Crystal & Space group & Case & Functional & Remark & Result & experiment \\
\hline
Fr2GeAs2 & C2/c & neutral Ge interstitial, 30-atom cell & DFT-PBEsol & - & largest displacement magnitude among host-lattice atoms 0.946 Å & - \\
A15 V$_{3}$Pd & - & Hf on the vanadium site, 1 out of 24 & DFT (r2SCAN) & - & DOS within ~0.4 eV of E$_{F}$ 1.219 states/eV per atom & - \\
Au2Cu & Pnma & (010) surface, 8.0 Å film & DFT (r2SCAN) & doubtful & E$_{vac}$ − E$_{F}$ 4.83 eV & - \\
Nb$_{4}$WC$_{2}$N$_{3}$ & P$\bar{6}$m2 & Bi on the W site, 1 out of 4 & DFT-PBEsol & - & DOS within ~0.4 eV of E$_{F}$ 0.416 states/eV per atom & - \\
calcium dichloride & Pbcn & - & r2SCAN+D3(BJ)-ATM & - & calculated widest DOS gap near the Fermi level E$_{F}$ 6.188 eV; calculated E$_{gap}$ (HOMO-LUMO) 6.188 eV & CaCl2 (Pnnm): band gap = 10.5 eV (single crystal, XPS and quantum yield) \\
MgYAl & - & thin film exposing the (10$\bar{1}$0) face, ca. 9 Å thick, outermost yttrium exchanged for scandium & hybrid DFT (HSE06) & - & DOS within ~0.2 eV of E$_{F}$ 0.856 states/eV per atom & - \\
Ba$_{6}$S$_{5}$Te & C2/m & Sb on the Te site, 1 out of 4 & r2SCAN+D3(BJ)-ATM & - & total spin moment m$_{s}$ of the cell 1 μB; maximum atom-resolved spin moment 0.594 μB & - \\
Al$_{3}$PAsSb & P1 & Zn on the Al site (site 6 of 6), 1 out of 24 & DFT (LDA) & - & calculated widest DOS gap near the Fermi level E$_{F}$ 0.426 eV; calculated E$_{gap}$ (HOMO-LUMO) 0.000 eV & - \\
gamma-palladium dichloride & - & - & rVV10 & - & cell volume per atom 22.5 Å^3/atom & PdCl2 (Pnnm): volume = 23.33 Å³/atom (diffraction) \\
AlNbO4 & I41md & (100) surface, 9.7 Å film & r2SCAN+D3(BJ) & - & surface energy 1.31 J/m2 & - \\
CdZn$_{2}$SeTe$_{2}$(100) slab & I$\bar{4}$m2 & film thickness 6.4 Å & HSEsol & doubtful: it includes the strain energy of another functional's geometry & surface energy 0.35 J/m2 & - \\
La$_{6}$GaSn$_{2}$(10$\bar{1}$0) slab & P$\bar{6}$2m & film thickness 21.2 Å & PET-OMAD-S (machine-learned potential) & - & surface energy 0.69 J/m2 & - \\
Ti$_{4}$AuInC$_{2}$ & P$\bar{6}$m2 & - & PET-OMat-S (machine-learned potential) & - & K$_{0}$ 136 GPa & - \\
NbWS2Te2 & Cm & sheet, 1 layer & PET-OMat-S (machine-learned potential) & doubtful: it includes the strain energy of another functional's geometry & ΔH$_{f}$ -0.61 eV per atom & - \\
Pt$_{3}$NiO$_{8}$ & R$\bar{3}$m & 2D slab, number of layers: 2 & hybrid DFT (HSE06) & - & calculated direct band gap 2.107 eV; hole effective mass (harmonic mean over directions) 2.509 m_0 & - \\
SnTeS$_{4}$ & - & neutral Sn vacancy in a sheet, 36 atoms per supercell & DFT (r2SCAN) & - & vertical distance between the top and bottom atoms 3.248 Å; average displacement of first-nearest-neighbor atoms away from the defect site 0.144 Å; largest displacement magnitude among host-lattice atoms 0.373 Å & - \\
AgPdPb$_{8}$ & C222 & - & PET-OMAD-S (machine-learned potential) & - & cell volume per atom 27.8 Å^3/atom & - \\
FeAlGe & P4/nmm & - & mTASK & - & calculated electronic band gap 0.00 eV & - \\
Sb$_{2}$AsS$_{2}$ & C2/m & 2D slab, number of layers: 3 & r2SCAN+D3(BJ) & - & calculated electronic band gap 0.78 eV & - \\
Ti$_{2}$PtSi$_{2}$ & P4/mbm & neutral Ti-on-Pt antisite, 30-atom cell, μ$_{i}$ = μ$_{i}$(pure element) & r2SCAN+SOC & - & E$_{f}$ 1.38 eV & - \\
BiGaO3 & Cm & - & DFT (r2SCAN) & - & hole effective mass (harmonic mean over directions) 0.963 m_0 & - \\
Ba$_{2}$PtPd & P2$_{1}$/m & - & DFT (r2SCAN) & - & cell volume per atom 30.0 Å^3/atom & - \\
Sc$_{3}$ZrPd$_{12}$ & P4/mmm & - & r2SCAN+rVV10 & - & DOS within ~0.4 eV of E$_{F}$ 0.531 states/eV per atom & - \\
Sc$_{3}$SiSe$_{2}$(010) slab & C2/c & film thickness 17.2 Å & r2SCAN+SOC & - & DOS within ~0.2 eV of E$_{F}$ 0.390 states/eV per atom & - \\